InGa4N5 (I-4), compare: mixture / DFT-LDA / volume in LDA 11.76 Å³ per atom / formation energy in LDA -0.622 eV per atom
Ta2Fe3Co (P63/mmc) / DFT (r2SCAN) / width of the hyperbolic range of photon energy 0.00 eV / chroma C* 2 / lightness L* 82 / redness a* -1 / yellowness b* 2 / least plasma energy over polarisations 2.88 eV
RhTa5O14 (P-1, no. 2) / r2SCAN+rVV10 / volume 12 Å³/atom
distrontium copper trioxide (Sr2CuO3) (Immm, no. 71) / r2SCAN+U / largest atomic moment 0.53 μB / magnetisation 0.00 T / lead of parallel spins over the best other order -175 meV per magnetic atom; vs expt.: ordered moment 0.06 μB (for Cu, by neutron diffraction, on a single crystal)
trimagnesium diantimonide (Mg3Sb2) (Fdd2, no. 43) / DFT (r2SCAN) / shear modulus 23 GPa / Young's modulus 57 GPa; vs expt.: Mg3Sb2 (P-3m1): shear modulus 15.7 GPa (resonant ultrasound spectroscopy), Young's modulus 41 GPa (approximate value)
lead niobate (PbNb2O6) (P-31m, no. 162) / hybrid DFT (HSE06) / theoretical band gap 3.3 eV
FeSbSe (P21/c, no. 14), (010)-oriented surface, spin polarization neglected / r2SCAN+rVV10 / surface energy 1.2 J/m2
CuPS (Pnma, no. 62) / r2SCAN+rVV10 / volume 17 Å³/atom
LaRuB4 (Pbam), (211) surface / DFT (r2SCAN) / work function 3.4 eV
ScCr(BO3)2 (R-3, no. 148) / Boltzmann equation in the hybrid HSE06 / share of the lattice thermal conductivity that is tunnelling between modes at 300 K by the Boltzmann equation in HSE06 1.17 % / mean width of the phonons, as a share of their frequency, at 300 K by the Boltzmann equation in HSE06 0.69 %
Rb3Ba4AgHf2Zr2Nb4O24 (Cmm2, no. 35) / DFT (r2SCAN) / shear modulus 100 GPa
YTaNb2O6 (Cmcm) / hybrid DFT (HSE06) / theoretical least direct gap 1.98 eV / theoretical band gap with spin-orbit coupling 1.96 eV
YPaO4 (P4/mmm, no. 123), temperature: 300 / DFT (r2SCAN) / lattice thermal conductivity in its best direction at 300 K by the Boltzmann equation in r2SCAN 12.57 W/(m K) / mean lattice thermal conductivity with one isotope of each element at 300 K by the Boltzmann equation in r2SCAN 11.76 W/(m K) / share of the heat-carrying phonons' scattering that is by four-phonon collisions at 300 K by the Boltzmann equation in r2SCAN 3.5 % / free path beyond which half of the heat is carried at 300 K by the Boltzmann equation in r2SCAN 13.1 nm / lattice thermal conductivity along a at 300 K by the Boltzmann equation in r2SCAN 12.57 W/(m K) / lattice thermal conductivity along b at 300 K by the Boltzmann equation in r2SCAN 12.57 W/(m K)
Na3AgCu4O8 (Pmm2, no. 25) / r2SCAN+U / lattice thermal conductivity along a at 300 K by the Boltzmann equation in r2SCAN+U 1.73 W/(m K) / lattice thermal conductivity along b at 300 K by the Boltzmann equation in r2SCAN+U 7.44 W/(m K) / lattice thermal conductivity along c at 300 K by the Boltzmann equation in r2SCAN+U 1.38 W/(m K) / lattice thermal conductivity in its best direction at 300 K by the Boltzmann equation in r2SCAN+U 7.44 W/(m K) / free path beyond which half of the heat is carried at 300 K by the Boltzmann equation in r2SCAN+U 3.7 nm / mean lattice thermal conductivity with one isotope of each element at 300 K by the Boltzmann equation in r2SCAN+U 3.56 W/(m K)
Au3PS4 (I-42m, no. 121) / hybrid DFT (HSE06) / volume 21 Å³/atom
Ca4Ta2O9 (P-3c1, no. 165) / Boltzmann equation in r2SCAN / share of the lattice thermal conductivity that is tunnelling between modes at 300 K by the Boltzmann equation in r2SCAN 10.31 % / ratio of the best direction's lattice thermal conductivity to the worst's at 300 K by the Boltzmann equation in r2SCAN 1.07 / lattice thermal conductivity in its worst direction at 300 K by the Boltzmann equation in r2SCAN 4.74 W/(m K) / mean width of the phonons, as a share of their frequency, at 300 K by the Boltzmann equation in r2SCAN 2.04 % / mean lattice thermal conductivity at 300 K by the Boltzmann equation in r2SCAN 4.86 W/(m K)
Ga3AlTeSe3 (P1, no. 1) / r2SCAN+D4 / shear modulus 14 GPa / Young's modulus 34 GPa
V15F32 (P-1, no. 2) / DFT (r2SCAN) / formation energy -3.1 eV/atom
Ge2TeI2 (R-3m, no. 166) / DD-RSH-CAM with spin-orbit coupling / theoretical band gap 1.4 eV
Ra2LuTaO6 (P-3m1, no. 164) / PBE0 / net magnetic moment 0.0 μB/atom
Fe3Ge2O8 (Cmce, no. 64) / r2SCAN+U / bulk modulus 160 GPa
ZrPo3 (P21/m) / r2SCAN+rVV10 / formation energy -0.6 eV/atom
InGa2AlBi2Sb2 (Pmm2, no. 25) / r2SCAN, with independent particles / film's extinction coefficient k at 365 nm 2.56 / film's refractive index n at 365 nm 3.99
BaZn13 (Fm-3c, no. 226) / DFT (r2SCAN) / theoretical band gap 0.0 eV